Computed values

According to MACE-MPA-0 (machine-learned potential), a neutral O vacancy defect (next to 1 Hf and 2 Ti) in tetragonal ordered Hf0.5Ti0.5O2 (I-4m2, #119) (30-atom supercell, referenced to the pure elements) has a ΔE_f of 5.08 eV.

At the LDA level, Pb substituting for Ga in rhombohedral ordered In0.5Ga0.5Se (R3m, #160) (with 14.3% lead) (remark: doubtful) shows a M_tot per cell of 0.425 Bohr magnetons and a max. atomic spin moment m_s of 0.104 Bohr magnetons.

According to r²SCAN, tetragonal ordered Sn0.25Si0.75 (P-4m2, #115) has a calculated widest DOS gap near the Fermi level E_F of 0.391 eV and a calculated highest occupied to lowest unoccupied eigenvalue gap of 0.391 eV.

At the r²SCAN level, a neutral Sn vacancy defect (next to 2 S and 4 Se) in a sheet of Sn2TaS3Se3 (27-atom simulation cell) (remark: doubtful) shows a workfunction of 6.28 eV.

According to GGA-PBEsol, Ag substituting for Mg (site 1 of 3) in Mg4H7F (Amm2) (1 in 8) has a ΔE_sub of 3.45 eV.

At the LDA level, the (010) face of orthorhombic Sn8AuPd (C222, #21) (slab thickness = 5.8 Å) (remark: doubtful: it includes the strain energy of another functional's geometry) shows a γ_surf of 0.52 J/m².

According to r²SCAN, a neutral S vacancy defect (next to 1 Mo and 2 Re) in a sheet of ReMoNbS6 (27-atom supercell, referenced to the pure elements) has a ΔE_f of 2.89 eV.

According to PBEsol+D3(BJ), 4H-SnS2 has a calculated VBM–CBM gap of 0.54 eV. As measured, it has a band gap of 2.22 eV (4-layer polytype, optical absorption).

According to GGA-PBE, the (110) face of cubic AlOs2Ta (Fm-3m, #225) (slab thickness = 6.5 Å) has a workfunction of 4.75 eV.

At the GGA-PBE level, Mo substituting for Ti in Ti2CGe MAX phase (P63/mmc) (1 in 16) shows a ΔE_sub of 1.16 eV.

According to GGA-PBE, CoNiSi4 (C2/m) has a density of states N(E) averaged over approximately E_F ± 0.4 eV of 0.187 states/eV per atom.

According to GGA-PBE, the (100) face of orthorhombic ordered ZnSe0.5Te0.5 (Pmn21, #31) (slab thickness = 8.3 Å) has an E_vac − E_CBM of 3.27 eV.

At the GGA-PBEsol level, a sheet of BiSb3Se3Te3 shows an a-axis lattice constant of 4.139 Å, a b lattice parameter of 7.174 Å and a thickness d from the bottommost to the topmost atom of 7.127 Å.

According to BLYP, hexagonal SnCu3 (P63/mmc, #194) has an atomic volume of 15.8 Å^3/atom. Experiment gives SnCu3 (Cmcm) a volume of 14.29 Å³/atom (293 K, diffraction).

At the GGA-PBEsol level, Sn substituting for Zr in hexagonal WZrN2 (P-6m2, #187) (with 25% tin) shows a lattice parameter c of 4.390 Å, an average bond length at the dopant site (5 nearest neighbors) of 2.097 Å and a change in average atomic volume of 1.382 %.

At the MACE-MPA-0 (machine-learned potential) level, monoclinic AlGaIn2N4 (Pm, #6) shows a formation energy from the elements of -0.40 eV/atom.

According to GGA-PBEsol, an isolated sheet of monoclinic ReMo3S5Te3 (Cm, #8) (thickness 1 layer) has a density of states N(E) averaged over approximately E_F ± 0.2 eV of 0.449 states/eV per atom.

At the GGA-PBE level, neutral Li in an interstitial position in orthorhombic GeTiO4 (Cmmm, #65) (24-atom supercell, referenced to the pure elements) (remark: doubtful: it includes the strain energy of another functional's geometry) shows a ΔE_f of -0.81 eV.

According to GGA-PBEsol, Ga4N3P (P3m1) has a density of states N(E) averaged over approximately E_F ± 0.4 eV of 0.062 states/eV per atom.

At the GGA-PBEsol level, the (010) surface of Si2CGe (Cm) (6.8 Å film) shows an average nearest-neighbor distance of 1.971 Å, a z_max − z_min of the slab's atomic positions of 6.334 Å and a minimum atomic pair distance r_min of 1.793 Å.

At the PET-OMat-S (machine-learned potential) level, the (0001) face of hexagonal close-packed Li (slab thickness = 5.0 Å) shows a γ_surf of 0.46 J/m².

At the PBE+D3(BJ) level, In substituting for Nb in NbW3Te8 (Pm) (1 in 4) shows a ΔE_sub of 2.78 eV.

At the PBE+D3 level, a neutral Mg antisite on the Sr site in trigonal Bi2Mg2Sr (P-3m1, #164) (30-atom supercell, referenced to the pure elements) (remark: doubtful: it includes the strain energy of another functional's geometry) shows a ΔE_f of 2.34 eV.

At the SevenNet-0+D3(BJ) (machine-learned potential) level, tetragonal In2Ba3O6 (I4/mmm, #139) shows an atomic volume of 17.7 Å^3/atom. When In2Ba3O6 (I4/mmm) is measured, the volume is 17.33 Å³/atom (diffraction).

At the GGA-PBEsol level, the (100) face of tetragonal CuZrTa (I4mm, #107) (slab thickness = 5.8 Å) shows a density of states N(E) averaged over approximately E_F ± 0.2 eV of 1.145 states/eV per atom.

According to LDA, the (100) surface of CoNi2Si6 (Immm) (5.7 Å film) (remark: doubtful) has a density of states N(E) averaged over approximately E_F ± 0.2 eV of 0.501 states/eV per atom.

At the GGA-PBE level, a substitutional Ga dopant in Si-I (sublattice concentration 1/54) shows a calculated widest DOS gap near the Fermi level E_F of 0.513 eV and a calculated highest occupied to lowest unoccupied eigenvalue gap of 0.000 eV. As measured, undoped Si (diamond cubic, Fd-3m) has a band gap of 1.1 eV.

According to r²SCAN, a (10-10)-oriented film of MnSb (with a thickness of about 10 Å) has a workfunction of 4.67 eV.

According to GGA-PBE, the (010) face of orthorhombic GeSi5 (Imm2, #44) (17.4 Å slab, dangling bonds saturated with H) has a γ (relative to bulk and molecular H2) of 0.094 J/m².

At the HSE06@PBE level, an isolated sheet of α-MoCl3 (thickness 1 layer) (remark: doubtful: the step to a band edge, which was taken from another method's bands, may not hold here) shows a VBM depth below vacuum of 5.91 eV.

At the revPBE+D3(BJ) level, Br substituting for S in trigonal ordered GaSe0.75S0.25 (P3m1, #156) (sublattice concentration 1/4) (remark: doubtful: it includes the strain energy of another functional's geometry) shows a ΔE_sub of 1.14 eV.

At the GGA-PBE level, trigonal ordered Mg0.5Zn0.5O (P3m1, #156) shows an a-axis lattice constant of 3.298 Å, a lattice parameter c of 5.203 Å, a theoretical density of 4.122 g/cm³, an average nearest-neighbor distance of 1.995 Å and a minimum atomic pair distance r_min of 1.985 Å.